Computed values

rubidium iron molybdate (RbFeMo₂O₈) (space group P-3m1, no. 164) by optB86b-vdW => spin magnetic moment μ_S on the iron atom 3.77 Bohr magnetons; vs experiment: RbFeMo2O8 (P-3): ordered moment 3.9 μB (for Fe, 2 K, neutron diffraction)
chalcopyrite CuInSe2 (space group I-42d) by vdW-DF3-opt2 => E_f -0.4 eV per atom; vs experiment: formation enthalpy -200 kJ/mol
Al₂Mg₃Si₃O₁₂ (space group Ia-3d, no. 230) by rev-vdW-DF2 => incompressibility 163 GPa; vs experiment: bulk modulus 171 GPa (pyrope, isothermal, XRD compression)
AlB2-type CrB2 (space group P6/mmm) by optB86b-vdW => a-axis length 2.950 Å, lattice constant c 3.039 Å; vs experiment: a = 2.969, c = 3.066 Å (θ, AlB2 type)